{"formula": "beta-NaFeO2-type ZnGeN2", "lab value": "volume = 11.40 Å³/atom (diffraction)", "xc": "SevenNet-0 (machine-learned potential)", "average volume per atom [Å³ per atom]": 11.7}
{"formula": "monoclinic InGaAlP3", "sg": "#8", "xc": "PBE", "average volume per atom [Å³ per atom]": 22.5}
{"formula": "monoclinic Ba3Cd2Sb4", "sg": "#12", "case": "under uniaxial strain of +1% in the [010] direction", "lab value": "unstrained Ba3Cd2Sb4 (C2/m): volume = 34.31 Å³/atom (120 K, diffraction)", "xc": "PET-OMat-S (machine-learned potential)", "average volume per atom [Å³ per atom]": 36.1}
{"formula": "Ruddlesden-Popper Sr2TiO4", "case": "+0.75% equibiaxial strain in (100)", "lab value": "unstrained Sr2TiO4 (I4/mmm): band gap = 3.5 eV (powder, UV-Vis against BaSO4)", "xc": "r2SCAN+rVV10", "calculated E_g [eV]": 2.40}
{"formula": "tetragonal Mg2CdZnSe4", "sg": "#123", "case": "-2.25% biaxial (110) strain at constant perpendicular cell length", "xc": "SevenNet-0 (machine-learned potential)", "E(ε) − E(0) [meV per atom]": 11.06, "average in-plane stress (tensile positive) [GPa]": -3.827}
{"formula": "tetragonal GeZrO3", "sg": "#99", "xc": "PBE", "remark": "doubtful", "cell length c [Å]": 4.461}
{"formula": "monoclinic WMoS2Te2", "sg": "#8", "case": "-0.75% equibiaxial strain in (100)", "xc": "r2SCAN+D3(BJ)", "average volume per atom [Å³ per atom]": 22.0}
{"formula": "tetragonal Hf3NbO8", "sg": "#115", "xc": "MACE-MPA-0 (machine-learned potential)", "minimum optical phonon frequency ω_min at the Γ point (imaginary modes negative) [cm-1]": -39.97}
{"formula": "orthorhombic ordered Si0.5Ge0.5", "sg": "#51", "case": "+1% equibiaxial strain in (010)", "xc": "LDA", "minimum optical phonon frequency ω_min at the Γ point (imaginary modes negative) [cm-1]": 103.5}
{"formula": "Nb2Mo2S5Se3", "case": "freestanding sheet, biaxial in-plane strain ε = +2%", "xc": "PBE", "⟨d_NN⟩ [Å]": 2.475, "thickness d from the bottommost to the topmost atom [Å]": 3.424, "shortest center-to-vertex distance in the Mo coordination polyhedron [Å]": 2.425, "maximum first-shell Mo–neighbour separation r_max [Å]": 2.579}
{"formula": "TiWN", "sg": "Cm", "xc": "vdW-DF-C09", "electronic DOS in a window of about ±0.2 eV centered on the Fermi energy [states/eV per atom]": 0.367}
{"formula": "monoclinic SnSi2O6", "sg": "#5", "xc": "HSE06@PBE", "calculated E_g [eV]": 5.22}
{"formula": "monoclinic Pd3Ag3Sn2", "sg": "#6", "xc": "PET-OMat-S (machine-learned potential)", "heat of formation [eV per atom]": -0.08}
{"formula": "L12 PtFe3", "lab value": "a = 3.73 Å (L1_2 cubic)", "xc": "PBE", "density ρ [g/cm^3]": 11.58, "⟨d_NN⟩ [Å]": 2.639, "a-axis lattice constant [Å]": 3.733, "mean distance d_avg of the 12 nearest atoms from the Fe site [Å]": 2.639}
{"formula": "tetragonal MoTiTe4", "sg": "#123", "case": "-0.75% equibiaxial strain in (001)", "xc": "HSE06", "total magnetic moment per atom [μB per atom]": 0.51}
{"formula": "tetragonal MnFeGe4", "sg": "#97", "xc": "PBE", "electronic DOS in a window of about ±0.2 eV centered on the Fermi energy [states/eV per atom]": 0.524, "spin polarization near E_F [%]": -22.51, "maximum local spin moment [Bohr magnetons]": 1.360}
{"formula": "monoclinic MgCdW2O8", "sg": "#3", "case": "under uniaxial strain of +3.6% in the [001] direction", "xc": "HSE06@PBE", "calculated lowest direct bandgap [eV]": 4.845}
{"formula": "hexagonal Cd4Sb2Se", "sg": "#187", "xc": "r2SCAN", "density ρ [g/cm^3]": 5.387, "⟨d_NN⟩ [Å]": 2.735, "a-axis lattice constant [Å]": 4.769, "cell length c [Å]": 12.09, "mean distance d_avg of the 4 nearest atoms from the Sb site [Å]": 2.759}
{"formula": "PdPt5", "sg": "P-6m2", "xc": "LDA (VWN)", "electronic DOS in a window of about ±0.2 eV centered on the Fermi energy [states/eV per atom]": 1.929}
{"formula": "hexagonal Fe6GaSn", "sg": "#187", "xc": "SevenNet-l3i5 (machine-learned potential)", "C44 [GPa]": 40.76}
{"formula": "ScSbSe3", "case": "freestanding sheet", "xc": "PBEsol+SOC", "calculated E_g [eV]": 0.95}
{"formula": "monoclinic CaCdZn4O6", "sg": "#8", "xc": "PBE", "mean distance d_avg of the 4 nearest atoms from the Ca site [Å]": 2.196}
{"formula": "tetragonal PtCoNiSi6", "sg": "#107", "xc": "PBE", "density ρ [g/cm^3]": 6.314, "⟨d_NN⟩ [Å]": 2.352, "a-axis lattice constant [Å]": 3.851, "cell length c [Å]": 17.07, "mean distance d_avg of the 8 nearest atoms from the Pt site [Å]": 2.502}
{"formula": "rhombohedral KLiBr3", "sg": "#167", "xc": "PBE+D4", "heat of formation [eV per atom]": -1.43}
{"formula": "monoclinic ordered Hf0.25Zr0.75O2", "sg": "#6", "case": "-2.4% equibiaxial strain in (001)", "xc": "MACE-MPA-0+D3(BJ) (machine-learned potential)", "E(ε) − E(0) [meV per atom]": 12.33, "average in-plane stress (tensile positive) [GPa]": -7.017}
{"formula": "orthorhombic YFe2CoH6", "sg": "#38", "xc": "PBE", "electronic DOS in a window of about ±0.2 eV centered on the Fermi energy [states/eV per atom]": 0.609, "spin polarization near E_F [%]": -46.33, "maximum local spin moment [Bohr magnetons]": 2.092}
{"formula": "orthorhombic Ga7P3Sb4", "sg": "#44", "xc": "PBEsol+D3(BJ)", "heat of formation [eV per atom]": -0.13}
{"formula": "wurtzite GaSb", "sg": "#186", "xc": "PBEsol", "average volume per atom [Å³ per atom]": 28.5}
{"formula": "HfS2", "case": "sheet", "xc": "PBE", "⟨d_NN⟩ [Å]": 2.558, "thickness d from the bottommost to the topmost atom [Å]": 2.897, "a-axis lattice constant [Å]": 3.651, "mean distance d_avg of the 3 nearest atoms from the S site [Å]": 2.558}
{"formula": "MoTe2", "case": "freestanding sheet", "xc": "PBEsol", "a-axis lattice constant [Å]": 3.490, "⟨d_NN⟩ [Å]": 2.706, "thickness d from the bottommost to the topmost atom [Å]": 3.611, "shortest center-to-vertex distance in the Mo coordination polyhedron [Å]": 2.706, "maximum first-shell Mo–neighbour separation r_max [Å]": 2.706}
{"formula": "rhombohedral HgZnC2O6", "sg": "#148", "xc": "MACE-MPA-0 (machine-learned potential)", "average volume per atom [Å³ per atom]": 11.2}
{"formula": "TiSnSe4", "sg": "P2/m", "xc": "r2SCAN+D3(BJ)", "shortest center-to-vertex distance in the Sn coordination polyhedron [Å]": 2.678, "maximum first-shell Sn–neighbour separation r_max [Å]": 2.734}